{"formula": "Ti2NbCN2", "sg": "No. 139", "case": "on the lattice of Ti2VCN2", "xc": "DFT-LDA", "density of states within about 0.2 eV of the Fermi level [states/eV per atom]": 0.301}
{"formula": "TiRuCN", "sg": "No. 156", "xc": "MACE-MPA-0 (machine-learned potential)", "volume [Å³/atom]": 10.3}
{"formula": "MoTaW2", "sg": "No. 123", "xc": "GGA-PBE", "density of states within about 0.2 eV of the Fermi level [states/eV per atom]": 0.375, "mean Fermi velocity [10⁵ m/s]": 7.936}
{"formula": "Mg2AgAu", "sg": "P4/mmm", "xc": "GGA-PBE", "volume [Å³/atom]": 18.2}
{"formula": "NaNCO", "sg": "No. 160", "case": "-0.75% biaxial strain in the (0001) plane", "xc": "r2SCAN meta-GGA", "volume [Å³/atom]": 13.6, "experimental value": "unstrained NaNCO (R3m): volume 13.93 Å³/atom (diffraction)"}
{"formula": "ordered Al0.5Ga0.5Sb", "sg": "No. 115", "xc": "GGA-PBEsol", "density [g/cm³]": 4.878, "mean distance to the nearest neighbour [Å]": 2.656, "mean distance from Ga to its 4 nearest neighbours [Å]": 2.653, "mean distance from Al to its 4 nearest neighbours [Å]": 2.665}
{"formula": "AlB2-type TiB2", "sg": "No. 191", "case": "-2.4% uniaxial strain along [1-100]", "xc": "r2SCAN meta-GGA", "lowest optical phonon at the zone centre (negative if imaginary) [cm⁻¹]": 514.0, "electron-phonon coupling constant λ": 0.110, "electrons' mean free path at 300 K [nm]": 41.19}
{"formula": "wurtzite InP", "xc": "GGA-PBEsol", "remark": "without LO-TO splitting", "highest zone-center phonon frequency [cm-1]": 326, "experimental value": "InP (zinc blende, F-43m): highest zone-centre phonon 305 cm⁻¹ (single crystal, 300 K, Raman scattering)"}
{"formula": "ScGaAlN3", "sg": "No. 156", "xc": "PET-MAD-S 1.6 (machine-learned potential)", "remark": "without LO-TO splitting", "highest zone-center phonon frequency [cm-1]": 740}
{"formula": "delafossite CuGaO2", "sg": "R-3m", "xc": "GGA-PBEsol", "lowest optical phonon at the zone centre (negative if imaginary) [cm⁻¹]": 130.6, "mean lattice thermal conductivity at 300 K [W/(m K)]": 28.45, "lattice thermal conductivity across the c axis at 300 K [W/(m K)]": 21.94, "mean lattice thermal conductivity at 300 K with a single isotope of each element [W/(m K)]": 28.92}
{"formula": "AuCu3-type YIn3", "case": "-1.5% biaxial strain in the (001) plane", "xc": "GGA-PBEsol", "resistivity from phonons at 300 K (in the basal plane) [μΩ cm]": 11.48, "resistivity from phonons at 300 K (along c) [μΩ cm]": 13.12, "electron-phonon coupling constant λ": 0.426, "electrons' mean free path at 300 K [nm]": 10.38, "experimental value": "unstrained YIn3 (Pm-3m): resistivity 8 μΩ cm (single crystal, 295 K, four-wire resistance)"}
{"formula": "BaHgO2", "sg": "No. 166", "case": "-0.5% biaxial strain in the (0001) plane", "xc": "GGA-PBEsol", "elastic constant C33 [GPa]": 145.4, "elastic constant C44 [GPa]": 5.05, "energy relative to the unstrained cell [meV/atom]": 0.303, "mean in-plane stress, positive in tension [GPa]": -0.331, "Poisson's ratio (Hill average)": 0.397, "longitudinal speed of sound in a polycrystal [km/s]": 3.232}